Within HSE06, BaPdCl4 (space group Pbcn) is found to have a unit cell dimension a of 6.968 Å, a lattice parameter b of 12.65 Å and a lattice parameter c of 7.651 Å. In experiments on it, a = 6.867, b = 12.588, c = 7.502 Å (diffraction, on the paper's own axes).
A neutral Mo vacancy (next to 2 S, 2 Se and 2 Te) in a sheet of Mo2SSe2Te (36-atom supercell, referenced to the pure elements) was studied in mBEEF (remark: doubtful: it includes the strain energy of another functional's geometry), where its E_f equals 5.42 eV.
Al2Ga3Sb3Se3 (space group Pmm2) was studied in r2SCAN, where its crystal density equals 4.615 g cm⁻³, its average nearest-neighbor distance equals 2.469 Å, its unit cell dimension a equals 4.182 Å, its lattice parameter b equals 12.42 Å, its lattice parameter c equals 5.997 Å and its average distance from Al to its 4 nearest neighbors equals 2.586 Å.
Within HSE06, intermetallic Fr12Ga17Sn (space group Cm) is found to have a calculated HOMO-LUMO gap of 0.000 eV.
Ni at the Co position (site 2 of 2) in intermetallic Co3Cu4 (space group R-3m) (16.7% Ni doping) was studied in r2SCAN, where its unit cell dimension a equals 2.480 Å, its lattice parameter c equals 44.16 Å, its mean dopant–neighbour distance over the 12 closest atoms equals 2.490 Å and its per-atom volume change ΔV/V0 equals -0.568 %.
Within PBEsol, intermetallic RhPt2Ni2Al5(110) surface (space group P4/mmm) (4.2 Å thick layer) is found to have a calculated Eg of 0.00 eV.
Within AM05, Ga at the Si position in Zr2TaSiC4 (space group P3m1) (substitution level 1/4) is found to have a DOS within ~0.4 eV of EF of 0.295 states/eV per atom.
intermetallic La3Ru2 (space group R-3c) was studied in r2SCAN, where its DOS within ~0.4 eV of EF equals 0.600 states/eV per atom.
A neutral Ag vacancy (site 2 of 4) in intermetallic Ag9In2Bi (space group P4/mmm) (supercell of 24 atoms) was studied in HSE06, where its DOS within ~0.4 eV of EF equals 0.265 states/eV per atom.
Al2B2P3As (space group P3m1) was studied in PET-MAD-S 1.6 (machine-learned potential), where its arithmetic mean of the Voigt and Reuss shear moduli equals 67.67 GPa, its E_VRH equals 166.3 GPa, its elastic modulus C11 equals 181.4 GPa, its elastic modulus C12 equals 45.24 GPa, its elastic modulus C13 equals 49.07 GPa and its elastic modulus C33 equals 289.6 GPa.
hafnium titanium niobium nitride (Hf2TiNbN4) (space group R3m) was studied in r²SCAN+D3(BJ) (remark: doubtful: it includes the strain energy of another functional's geometry), where its E_f equals -1.77 eV/atom.
elemental bismuth(10-11) surface (space group P63/mmc) (7.7 Å thick layer) was studied in LDA (remark: doubtful: it includes the strain energy of another functional's geometry), where its γ_surf equals 0.56 J m⁻². As measured, Bi (phase not stated) has a mean surface energy of 0.55 J/m² (523 K).
Within PBEsol, the (010) facet of yttrium nickel silicide (Y2NiSi2) (space group C2/m) (8.3 Å thick layer) is found to have a vacuum work function of 3.66 eV.
AlGa3S4Se2 (space group Cm) was studied in r²SCAN-L, where its E_f equals -0.85 eV/atom.
LiLa2O3H(010) surface (space group Immm) (5.6 Å thick layer) was studied in N12-SX, where its valence band maximum below the vacuum level equals 3.93 eV.
intermetallic Nb6Zn2Mg3In (space group I4mm) was studied in PET-OMat-S (machine-learned potential), where its arithmetic mean of the Voigt and Reuss shear moduli equals 36.46 GPa, its E_VRH equals 98.54 GPa, its ω_max(Γ) of the simulation cell equals 322.8 cm^-1, its mixing energy relative to Nb3ZnIn2 and Nb3ZnMg2 in the P4/mmm structure equals -34.05 meV/atom and its VRH Poisson's ratio equals 0.351.